DFT results

compound, symmetry, system, theory, calculated bandgap energy [eV], measured
intermetallic Ti2CoGa3, #194, -, HSE06, 0.0, -
Zr6Al2P (zirconium aluminum phosphide), #189, -, N12, 0.0, -
TiTa2Si2, P4/mbm, -, HSE06, 0.0, -
(110) intermetallic RuZn4 surface, #87, thickness t = 4.4 Å, PBEsol+DMFT, 0.0, -
intermetallic MgZr2, -, "thin film exposing the (10-11) face, roughly 14 Å in thickness, outermost Mg sites occupied by In", TM, 0.0, -
V2O3 (vanadium oxide), #12, -, HISS, 0.0, "V2O3 (monoclinic, antiferromagnetic insulator, C2/c): band gap = 0.75 eV (single crystal, optical conductivity)"
MgSeO4, #82, -, vdW-DF3-opt1, 4.1, -
In2Ga4Te3S3, #8, -, HSE06+D3(BJ), 1.9, -